At the HSE06+D3(BJ) level, monoclinic Zr2PtS4Se2 [C2/m] shows a computed smallest valence-to-conduction band gap at the same k-point of 1.437 eV and a directionally averaged hole effective mass (harmonic mean) of 0.334 m0.
According to DFT (PBEsol), tetragonal Ag2HgSnTe4 [I-42m] has a volume of 32.9 Å3/atom.
According to DFT (PBEsol), orthorhombic LuO3 [Cmcm] ((001) in-plane biaxial strain of +2%, no out-of-plane cell relaxation) (remark: without LO-TO splitting) has a highest optical phonon frequency at Γ of 1164 cm-1.
According to DFT (PBEsol), CaAgBi [F-43m] has a ΔE_f of -0.57 eV per atom.
At the vdW-DF2 level, monoclinic BaSn2O3 [C2/c] shows a directionally averaged hole effective mass (harmonic mean) of 0.765 m0, a G_Hill of 17.14 GPa, an aggregate Young's modulus Y (VRH) of 44.91 GPa, a ν_VRH of 0.310 and a longitudinal sound speed in the polycrystalline material of 3.518 km s⁻¹.
According to DFT (PBEsol), tetragonal HfCu2Zn [P4/mmm] (cell parameters taken from HfIr2Zn) (remark: doubtful) has an average electron speed at the Fermi level of 3.691 10⁵ m/s.
According to BLYP+D3(BJ), rhombohedral Al2O3 (aluminium oxide) [R3m] ((0001) in-plane biaxial strain of +1.5%) has a volume of 9.4 Å3/atom. Measurements on unstrained Al2O3 (R-3c) find a volume of 8.49 Å³/atom (diffraction).
At the BEEF-vdW level, ZrTi2Te6 [P-31m] shows a density of states N(E) averaged over approximately E_F ± 0.2 eV of 0.488 states/eV per atom.
At the DFT (PBEsol) level, orthorhombic Pt3HgO6 [Cmmm] (remark: doubtful: the gap is so narrow that the bands may be inverted) shows a directionally averaged hole effective mass (harmonic mean) of 1.098 m0.
According to DFT (PBEsol), tetragonal La2PtGa [P4/mmm] (remark: without LO-TO splitting) has a highest optical phonon frequency at Γ of 119 cm-1.
At the B3LYP level, rhombohedral RbFeF6 [R-3m] shows a computed energy band gap of 4.01 eV.
At the DFT (PBEsol) level, cubic CuPF6 (copper(I) hexafluorophosphate) [Fm-3m] (remark: without LO-TO splitting) shows a highest optical phonon frequency at Γ of 751 cm-1.
At the DFT (r2SCAN) level, orthorhombic ScAl3N4 [Amm2] shows a volume of 11.8 Å3/atom.
According to hybrid DFT (HSE06), cubic WMn2Si [Fm-3m] (remark: doubtful: it includes the strain energy of another functional's geometry) has a ΔE_f of 0.45 eV per atom.
According to BEEF-vdW, tetragonal CdSnSe2 [P4/mmm] (cell parameters taken from CdHgSe2) has a frequency of the lowest Γ-point optical mode (negative values denote imaginary frequencies) of 41.01 cm-1.
According to DFT (PBEsol), tetragonal ZrWGeSi3 [P4mm] has a volume of 15.1 Å3/atom.
According to DFT-LDA, rhombohedral MgHg4S5 [R3m] has a volume of 24.6 Å3/atom.
At the SCAN+rVV10 level, hexagonal Zr4ZnSiC2 [P-6m2] (remark: doubtful: it includes the strain energy of another functional's geometry) shows a ΔE_f of -0.74 eV per atom.
According to r2SCAN+D3(BJ), orthorhombic W2VSi2Ge [Cmmm] has a volume of 14.0 Å3/atom.
According to PET-OMAD-S (machine-learned potential), orthorhombic ZrNiSi [Pnma] has a volume of 14.6 Å3/atom.
According to DFT (r2SCAN), trigonal Fe2CoIr6 [P-31m] ((0001) in-plane biaxial strain of +3%) (remark: without LO-TO splitting) has a highest optical phonon frequency at Γ of 288 cm-1.
According to DFT (PBEsol), hexagonal Ba2AgAuSb2 [P-6m2] has a volume of 30.2 Å3/atom.
At the OFR2 level, tetragonal Ni2AuGa [P4/mmm] (remark: doubtful: the average over energy may be far from the value at the Fermi level itself, and can even change the other way) shows a density of states N(E) averaged over approximately E_F ± 0.2 eV of 0.501 states/eV per atom.
According to DFT (PBEsol), triclinic In2GaAlSb2P2 [P1] (remark: doubtful) has a total (electronic + ionic) dielectric constant of 16.0.